DFT results

Q: What does DFT-PBE give for ordered InSe0.5S0.5 (space group Pmn21) (at a pressure of 2 GPa)?
A: The a-axis length is 4.065 Å, the unit-cell parameter b is 4.460 Å, the cell parameter along the c axis is 10.94 Å, the ρ is 5.702 g/cc and the mean NN distance is 2.586 Å.

Q: What does DFT-PBE give for ordered GaP0.2As0.8 (space group I-4) (biaxially strained by -0.75% in the (001) plane)?
A: The a-axis length is 8.941 Å, the cell parameter along the c axis is 5.733 Å, the ρ is 4.922 g/cc, the mean NN distance is 2.434 Å, the shortest As–X distance (X in the first shell) is 2.473 Å and the distance from arsenic to the furthest atom in its first coordination sphere is 2.481 Å.

Q: What does DFT (LDA) give for MnCr3Si4 (space group R3) (biaxially strained by -1.6% in the (0001) plane)?
A: The a-axis length is 6.273 Å, the cell parameter along the c axis is 7.846 Å, the ρ is 6.024 g/cc, the mean NN distance is 2.253 Å, the shortest Cr–X distance (X in the first shell) is 2.257 Å and the distance from chromium to the furthest atom in its first coordination sphere is 2.794 Å.

Task: estimate the DFT-PBE result for CrVW2N4 (space group Pmm2).
Answer: a-axis length 2.805 Å, unit-cell parameter b 11.09 Å, cell parameter along the c axis 4.836 Å, ρ 11.63 g/cc, mean NN distance 2.109 Å and shortest N–X distance (X in the first shell) 2.074 Å

Task: estimate the DFT-PBEsol result for NiSrBaAsO6 (space group I-4m2).
Answer: a-axis length 5.471 Å, cell parameter along the c axis 7.735 Å, ρ 6.521 g/cc and mean NN distance 2.069 Å

Q: What does DFT-PBE give for Ni2HfSb (space group P63/mmc) (biaxially strained by +3% in the (11-20) plane)?
A: The a-axis length is 4.281 Å, the cell parameter along the c axis is 8.516 Å, the ρ is 10.59 g/cc, the mean NN distance is 2.599 Å, the shortest Hf–X distance (X in the first shell) is 2.717 Å and the distance from hafnium to the furthest atom in its first coordination sphere is 3.338 Å.

When EuTiO3 (I4/mcm) is measured, a = 5.519, c = 7.816 Å (tetragonal perovskite, 100 K, high-resolution powder x-ray diffraction).
Q: What does PBE+U give for EuTiO3 (space group I4/mcm)?
A: The a-axis length is 5.547 Å and the cell parameter along the c axis is 7.921 Å.

Q: What does PBE+D3(BJ) give for WTaSSe3 (space group P3m1) (biaxially strained by +0.75% in the (0001) plane)?
A: The a-axis length is 3.343 Å, the cell parameter along the c axis is 12.52 Å, the ρ is 8.683 g/cc, the mean NN distance is 2.529 Å, the shortest W–X distance (X in the first shell) is 2.440 Å and the distance from tungsten to the furthest atom in its first coordination sphere is 2.557 Å.

When Pt3Sc (Pm-3m) is measured, a = 3.958 Å (diffraction).
Task: estimate the DFT-PBEsol result for L12 Pt3Sc.
Answer: a-axis length 3.953 Å, ρ 16.94 g/cc and mean NN distance 2.795 Å

When CuInS2 (I-42d) is measured, a = 5.51, c = 11.05 Å (roquesite) and the density is 4.8 g/cm³ (roquesite, calculated from X-ray cell).
Task: estimate the DFT-PBE result for roquesite (copper indium sulfide).
Answer: a-axis length 5.578 Å, cell parameter along the c axis 11.24 Å, ρ 4.606 g/cc, mean NN distance 2.378 Å, shortest In–X distance (X in the first shell) 2.519 Å and distance from indium to the furthest atom in its first coordination sphere 2.519 Å

Q: What does DFT-PBEsol give for PbSi5 (space group P3m1) (-2.4% strain applied along the [0001] axis)?
A: The a-axis length is 4.011 Å, the cell parameter along the c axis is 9.650 Å, the ρ is 4.293 g/cc, the mean NN distance is 2.375 Å, the shortest Si–X distance (X in the first shell) is 2.311 Å and the distance from silicon to the furthest atom in its first coordination sphere is 2.612 Å.

Q: What does DFT-PBE give for Al2Ga3InN6 (space group P3m1) (biaxially strained by +0.75% in the (0001) plane)?
A: The a-axis length is 3.265 Å, the cell parameter along the c axis is 15.85 Å, the ρ is 5.243 g/cc, the mean NN distance is 1.957 Å, the shortest Ga–X distance (X in the first shell) is 1.974 Å and the distance from gallium to the furthest atom in its first coordination sphere is 1.992 Å.

Q: What does DFT-PBE give for La2Mn2RhSi5 (space group Ibam)?
A: The a-axis length is 9.867 Å, the unit-cell parameter b is 12.11 Å and the cell parameter along the c axis is 5.792 Å.

Measurements on Pb2MoO5 (C2/m) find a = 14.222, b = 5.785, c = 7.326 Å (single crystal, single-crystal X-ray diffraction, on the paper's own axes). Measurements on unstrained Pb2MoO5 (C2/m) find a density of 7.1 g/cm³ (single crystal).
Task: estimate the DFT-PBEsol result for lanarkite-type dilead molybdate (+1% strain applied along the [100] axis).
Answer: a-axis length 14.27 Å, unit-cell parameter b 5.757 Å, cell parameter along the c axis 7.303 Å, ρ 7.121 g/cc, mean NN distance 1.970 Å and shortest O–X distance (X in the first shell) 1.766 Å

Q: What does DFT-PBE give for ZnCdMg2O4 (space group Cm)?
A: The a-axis length is 12.26 Å, the unit-cell parameter b is 3.367 Å, the cell parameter along the c axis is 5.864 Å, the ρ is 4.521 g/cc, the mean NN distance is 2.021 Å and the ∠(a, c) of the conventional cell is 118.2 degrees.

Task: estimate the PBE+D3(BJ) result for AlB2N3 (space group P-6m2).
Answer: a-axis length 2.699 Å, cell parameter along the c axis 20.32 Å, ρ 2.347 g/cc and mean NN distance 1.592 Å

Q: What does DFT-PBEsol give for ordered Zr0.5Ti4.5Ge3 (space group Amm2) (biaxially strained by -0.8% in the (010) plane)?
A: The a-axis length is 5.137 Å, the unit-cell parameter b is 13.32 Å, the cell parameter along the c axis is 7.400 Å, the ρ is 6.280 g/cc, the mean NN distance is 2.571 Å and the shortest Zr–X distance (X in the first shell) is 2.672 Å.

Q: What does DFT-PBE give for Al2GaSb3 (space group Imm2) (+1% strain applied along the [010] axis)?
A: The a-axis length is 4.407 Å, the unit-cell parameter b is 13.34 Å, the cell parameter along the c axis is 6.191 Å, the ρ is 4.461 g/cc, the mean NN distance is 2.697 Å and the shortest Ga–X distance (X in the first shell) is 2.695 Å.

Task: estimate the DFT-PBE result for ZnCr5As3 (space group P-3c1).
Answer: a-axis length 7.540 Å and cell parameter along the c axis 5.005 Å

Q: What does PBE+D3(BJ) give for Ta2InBiSe8 (space group P2) (at a pressure of 2 GPa)?
A: The a-axis length is 5.698 Å, the unit-cell parameter b is 7.781 Å, the cell parameter along the c axis is 6.383 Å, the ρ is 7.732 g/cc, the mean NN distance is 2.609 Å and the shortest Bi–X distance (X in the first shell) is 2.823 Å.

Q: What does PBE+U give for Ta2CoEu3O9 (space group P-3m1)?
A: The a-axis length is 5.709 Å and the cell parameter along the c axis is 7.043 Å.

Q: What does DFT-PBEsol give for ZnLiKS2 (space group I-4m2)?
A: The a-axis length is 3.908 Å, the cell parameter along the c axis is 13.08 Å, the ρ is 2.919 g/cc and the mean NN distance is 2.573 Å.

Q: What does DFT-PBEsol give for Ca3NiReSe7 (space group I4mm)?
A: The a-axis length is 4.124 Å, the cell parameter along the c axis is 32.09 Å, the ρ is 5.587 g/cc, the mean NN distance is 2.572 Å, the shortest Re–X distance (X in the first shell) is 2.442 Å and the distance from rhenium to the furthest atom in its first coordination sphere is 2.450 Å.

Task: estimate the DFT-PBE result for InScY2N4 (space group C2/m) (biaxially strained by -1% in the (100) plane).
Answer: a-axis length 11.10 Å, unit-cell parameter b 3.348 Å, cell parameter along the c axis 5.813 Å, ρ 6.139 g/cc, mean NN distance 2.333 Å and shortest N–X distance (X in the first shell) 2.308 Å

In the lab, unstrained MgSiO3 (high clinoenstatite (triclinic)) shows a density of 3.075 g/cm³ (298 K).
Q: What does DFT-PBEsol give for magnesium metasilicate (space group C2/m) (biaxially strained by +4.5% in the (001) plane)?
A: The a-axis length is 13.09 Å, the unit-cell parameter b is 3.033 Å, the cell parameter along the c axis is 5.515 Å, the ρ is 3.091 g/cc, the mean NN distance is 1.718 Å and the shortest Mg–X distance (X in the first shell) is 1.996 Å.

Q: What does PBE+D3(BJ) give for copper(I) tetrachloroaluminate (space group P2/m)?
A: The a-axis length is 5.750 Å, the unit-cell parameter b is 3.460 Å, the cell parameter along the c axis is 6.239 Å, the ρ is 3.110 g/cc, the mean NN distance is 2.348 Å and the ∠(a, c) of the conventional cell is 91.98 degrees.

Q: What does DFT-PBEsol give for CoMnS (space group F-43m) (at a pressure of 3 GPa)?
A: The a-axis length is 5.314 Å, the ρ is 6.459 g/cc, the mean NN distance is 2.301 Å, the shortest Mn–X distance (X in the first shell) is 2.301 Å, the distance from manganese to the furthest atom in its first coordination sphere is 2.301 Å and the relative volume change is -1.758 %.

Q: What does DFT-PBE give for Ni2Pt2GeSi3 (space group Pm) (biaxially strained by -1% in the (010) plane)?
A: The a-axis length is 5.362 Å, the unit-cell parameter b is 3.573 Å, the cell parameter along the c axis is 5.881 Å, the ρ is 9.793 g/cc, the mean NN distance is 2.350 Å and the shortest Si–X distance (X in the first shell) is 2.272 Å.

Measurements on InTe (I4/mcm) find a = 8.444, c = 7.136 Å (B37) and a density of 6.29 g/cm³ (tetragonal).
Task: estimate the DFT-PBE result for TlSe-type indium monotelluride.
Answer: a-axis length 8.614 Å, cell parameter along the c axis 7.222 Å, ρ 6.009 g/cc, mean NN distance 3.048 Å, shortest Te–X distance (X in the first shell) 2.860 Å and distance from tellurium to the furthest atom in its first coordination sphere 2.860 Å

When unstrained Ta2O5 (orthorhombic) is measured, the density is 8.27 g/cm³.
Task: estimate the DFT-PBEsol result for tantala (space group Cmmm) (+0.8% strain applied along the [010] axis).
Answer: a-axis length 3.831 Å, unit-cell parameter b 13.12 Å, cell parameter along the c axis 3.868 Å, ρ 7.549 g/cc, mean NN distance 1.939 Å and shortest O–X distance (X in the first shell) 1.910 Å

Task: estimate the DFT-PBE result for CoLaS3 (space group R3m) (at a pressure of 4.5 GPa).
Answer: a-axis length 6.292 Å, cell parameter along the c axis 7.718 Å, ρ 5.536 g/cc, mean NN distance 2.334 Å and mean distance between the cobalt site and the 6 closest atoms 2.257 Å

Q: What does DFT-r2SCAN give for MnMgO2 (space group C2/m)?
A: The a-axis length is 5.232 Å, the unit-cell parameter b is 3.050 Å, the cell parameter along the c axis is 5.326 Å, the ρ is 4.601 g/cc, the mean NN distance is 2.127 Å and the ∠(a, c) of the conventional cell is 109.2 degrees.